First-principles data

Formula; Space group; Case; experiment; Method; Remark; Result
O₉Sc₄Y₂; #146; neutral Sc vacancy defect (5-fold site), 60-atom cell, from the pure elements; -; DFT-r2SCAN; -; formation enthalpy 12.1 eV
MoSeTe; -; sheet; -; DFT-PBEsol; doubtful; me* 0.59 mₑ
BiCl₂CuS; #63; -; band gap 1.25 eV (orthorhombic Cmcm, powder, UV-vis-NIR diffuse reflectance); PBEsol+D3(BJ); -; "calculated maximum gap around the Fermi energy 0.639 eV; calculated energy separation between the highest filled and lowest empty states 0.639 eV"
NiRu(1 0 1) surface; #123; 4.2 Å film; -; BLYP; doubtful: it includes the strain energy of another functional's geometry; surface energy per unit area 1.5 J m-2